DFT results

formula & symmetry & system & theory & remark & result & measured \\
\hline
titanium disulfide (TiS$_2$) & P$\bar{3}$m1, #164 & - & DFT (LDA) & without LO-TO splitting & maximum zone-center phonon frequency (no LO-TO splitting) 385 cm⁻¹ & - \\
GeSi$_5$N$_8$ & Pm, #6 & - & PET-OMat-S+D3(BJ) (machine-learned potential) & - & Debye temperature from elastic constants 825.3 K & - \\
Cd$_4$Se$_3$Te & P3m1, #156 & uniaxially strained by -3% along [0001] & DFT-r2SCAN & without LO-TO splitting & maximum zone-center phonon frequency (no LO-TO splitting) 196 cm⁻¹ & - \\
Sr$_3$ReCrO$_7$ & I4mm, #107 & - & PBE+U & - & max. atomic spin moment m$_s$ 2.850 μB & - \\
Ge$_3$SiO$_8$ & P2, #3 & -0.5% (001) biaxial strain & PET-OMat-S (machine-learned potential) & - & strain energy E$_s$ 0.627 meV per atom; avg. in-plane stress (+ = tension) -2.232 GPa & - \\
wurtzite ZnTe & P63mc & - & CHGNet 0.3.0 (machine-learned potential) & - & volume 29.6 A^3/atom & volume = 27.59 Å³/atom (diffraction) \\
Al4P3As & R3m & +4.5% shear strain between [1-100] and [0001] & DFT-PBE & without LO-TO splitting & maximum zone-center phonon frequency (no LO-TO splitting) 447 cm⁻¹ & - \\
Ga$_4$Se$_3$S & P3m1, #156 & +5.4% shear, axes [11$\bar{2}$0] and [0001] & PBE+D3(BJ) & - & theoretical direct band gap 0.889 eV & - \\
HfSnS$_4$ & Imma, #74 & -1.5% (010) biaxial strain & AM05 & doubtful: the gap is so narrow that the bands may be crossed or inverted & theoretical band-gap energy 0.13 eV & - \\
CdI2-type iron(II) bromide & P$\bar{3}$m1, #164 & - & HSEsol & doubtful: the run may have ended in a false, metastable or unconverged electronic or spin state & theoretical band-gap energy 0.00 eV & - \\
WMoS$_3$Se & Cm, #8 & +3% biaxial strain parallel to (100), zero out-of-plane strain & PBE+D3(BJ) & - & CBM effective mass 0.51 mₑ & - \\
GaAl$_2$P$_2$Sb & Imm2, #44 & fixed GaAl$_2$P$_2$As cell & PBE+D3(BJ) & - & theoretical direct band gap 0.752 eV & - \\